Computed values

As measured, PbS (Fm-3m) has a bulk modulus of 52.9 GPa. When galena (lead sulfide) is calculated with r²SCAN, the bulk modulus B_0 is 58 GPa. As measured, Ge (Fd-3m) has a longitudinal speed of sound of 5.41 km/s, a transverse speed of sound of 3.26 km/s and a Debye temperature of 366 K. When germanium-I is calculated with revPBE, the v_L is 4.82 km s⁻¹, the shear wave velocity is 3.00 km s⁻¹ and the Θ_D is 337 K.